Calculated properties

W2Mo (P-3m1) was studied in PBEsol, where its V/N equals 16 A^3/atom.
VTi₂Hf₂N₅ (C2/m, monoclinic) (+2% biaxial strain in the (001) plane) was studied in MACE-MPA-0 (machine-learned potential), where its V/N equals 11 A^3/atom.
Hf3ZrS8 (P-42m) was studied in PBEsol, where its V/N equals 20 A^3/atom.
Ni₄ReEr (F4̄3m, cubic) was studied in PET-OMat-S (machine-learned potential), where its V/N equals 13 A^3/atom.
Co₄DyB₄ (P4₂/nmc, tetragonal) was studied in PBE, where its V/N equals 10 A^3/atom.
Within rev-vdW-DF2, NiTiSi (F4̄3m, cubic) (-3.6% biaxial strain in the (110) plane) is found to have a V/N of 14 A^3/atom. Experimentally, unstrained NiTiSi (Pnma) has a volume of 13.19 Å³/atom (diffraction).
Within PBE+D3(BJ), MgI₂O₆ (P3, trigonal) (-0.8% biaxial strain in the (0001) plane) is found to have a V/N of 14 A^3/atom.
NbTiCSi (R3m, rhombohedral) was studied in PET-OMAD-S (machine-learned potential), where its V/N equals 13 A^3/atom.
Within PBEsol, Pt₂GeSi (Pm, monoclinic) (at 2 GPa) is found to have a V/N of 15 A^3/atom.
Within PBE, AlAs is found to have a V/N of 24 A^3/atom. Experiment gives AlAs (F-43m) a volume of 22.67 Å³/atom (diffraction).
CuAgO₄ (Amm2, orthorhombic) (at 7.5 GPa) was studied in PBE, where its V/N equals 10 A^3/atom.
Within PBEsol, EuZrO2S (P4/mmm) is found to have a V/N of 17 A^3/atom.
HgNSe₃ (C2/m, monoclinic) was studied in PBE+D3(BJ), where its V/N equals 21 A^3/atom.
chalcopyrite GaCuS₂ (started as Cc) was studied in PBE, where its V/N equals 19 A^3/atom. When it is measured, the volume is 18.72 Å³/atom (diffraction).
Within MACE-MPA-0 (machine-learned potential), BiNa₂SbO₆ (R3, rhombohedral) (-1% biaxial strain in the (0001) plane) is found to have a V/N of 14 A^3/atom.
Al₃B₄N₇ (Cm, monoclinic) (at 8 GPa) was studied in rVV10 (remark: doubtful: the cell isn't fully relaxed), where its V/N equals 10 A^3/atom.